trirutile LiFe2F6 (P42nm): theory against experiment

### Volume
| source | value | notes |
|---|---|---|
| r²SCAN+U | 11.23 Å³/atom | calculated |
| measured | 11.34 Å³/atom | diffraction |

### Néel temperature
| source | value | notes |
|---|---|---|
| r²SCAN+U | 97 K | calculated |
| r²SCAN+U fit to orders, Monte Carlo | 97 K | calculated |
| r²SCAN linear response, Monte Carlo | 197 K | calculated |
| measured | 105 K | by neutron diffraction, on a powder |